{"formula": "Ga2AlP3", "sg": "P3m1", "xc": "HSE06@PBE", "calculated electronic band gap [eV]": 2.25}
{"formula": "Ca2Mg2HfScGe4", "sg": "Amm2", "case": "-1.6% biaxial strain parallel to (001)", "xc": "PBEsol+SOC", "calculated electronic band gap [eV]": 0.00}
{"formula": "Ga5Al3Se8", "sg": "P3m1", "case": "+2.25% shear strain between [1-100] and [0001]", "xc": "HSE06@PBE", "calculated electronic band gap [eV]": 1.59}
{"formula": "HgZn3S2Te2", "sg": "P3m1", "case": "-1% biaxial strain parallel to (0001)", "xc": "PBEsol+D3(BJ)", "calculated electronic band gap [eV]": 0.00}
{"formula": "Ba2ZrTiO6", "sg": "Amm2", "case": "-1.5% biaxial strain in the (001) plane", "xc": "DFT-HSE06", "calculated electronic band gap [eV]": 4.35, "lab value": "unstrained Ba2ZrTiO6 (alloy, Pm-3m): band gap 3.3 eV (diffuse reflectance)"}
{"formula": "HfSiC2", "sg": "P63mc", "case": "+1.5% biaxial strain parallel to (0001)", "xc": "HSE06@PBE", "calculated electronic band gap [eV]": 1.94}
{"formula": "Ga2Al2NP3", "sg": "Fmm2", "xc": "PBEsol+D3", "calculated electronic band gap [eV]": 1.03}
{"formula": "Sr2WTeO8", "sg": "I-4", "xc": "DFT-PBE", "calculated electronic band gap [eV]": 3.13}
{"formula": "ordered PdSi0.25Ge0.75", "sg": "Pm", "case": "external pressure of 10 GPa", "xc": "DFT-r2SCAN", "calculated electronic band gap [eV]": 0.00}
{"formula": "AuIn3As2Se2", "sg": "P-4m2", "xc": "LDA+SOC", "calculated electronic band gap [eV]": 0.00}
{"formula": "In2Ga3As5", "sg": "C2", "case": "-3.6% uniaxial strain along [100], other dimensions held", "xc": "DFT-PBEsol", "remark": "doubtful: the gap is so narrow that the bands may be crossed or inverted", "calculated electronic band gap [eV]": 0.09, "lab value": "Ga0.6In0.4As (alloy, F-43m): band gap 0.9 eV (polycrystal, direct, n-type, extrapolated to 0 K, optical absorption)"}
{"formula": "LiMgAs", "sg": "P4/nmm", "xc": "HSE06+D3(BJ)", "calculated electronic band gap [eV]": 0.00}
{"formula": "InTe", "sg": "P63/mmc", "xc": "LDA (VWN)", "remark": "doubtful: the gap is so narrow that the bands may be crossed or inverted", "calculated electronic band gap [eV]": 0.13, "lab value": "InTe (P63/mmc): band gap 2.1 eV (film, 1 layer, scanning tunnelling spectroscopy)"}
{"formula": "Ge7Si5", "sg": "P3m1", "case": "-3% biaxial strain parallel to (10-10)", "xc": "DFT-PBEsol", "calculated electronic band gap [eV]": 0.00}
{"formula": "InGa2N3", "sg": "P63mc", "case": "+3% uniaxial deformation along [11-20]", "xc": "DFT-r2SCAN", "calculated electronic band gap [eV]": 0.83}
{"formula": "Ca2NI", "sg": "R-3m", "case": "-2% uniaxial strain along [11-20]", "xc": "HSE06@PBE", "calculated electronic band gap [eV]": 3.37}